cesium silicofluoride [Fm$\bar{3}$m, No. 225] was studied in PET-MAD-S 1.6 (machine-learned potential), where its G$_H$ equals 6.55 GPa, its Young's modulus (Voigt–Reuss–Hill average) equals 17.73 GPa, its single-crystal elastic constant C11 equals 29.62 GPa, its single-crystal elastic constant C12 equals 15.23 GPa, its single-crystal elastic constant C44 equals 6.16 GPa and its Poisson's ratio from the Hill-averaged bulk and shear moduli equals 0.352.
Ba3HfTi2O9 [Amm2] (+1.2% uniaxial strain along [001]) was studied in r2SCAN, where its CBM effective mass equals 0.94 m_0.
Within LDA, wurtzite cadmium(II) telluride (uniaxial strain ε = -1% along [1$\bar{1}$00]) is found to have a volume per atom of 33.5 Å3/atom. Experimentally, unstrained CdTe (F-43m) has a volume of 34.01 Å³/atom (diffraction).
Within PBE, K4CoBi2 [C2221] is found to have a largest local magnetic moment (spin contribution) of 1.930 Bohr magnetons.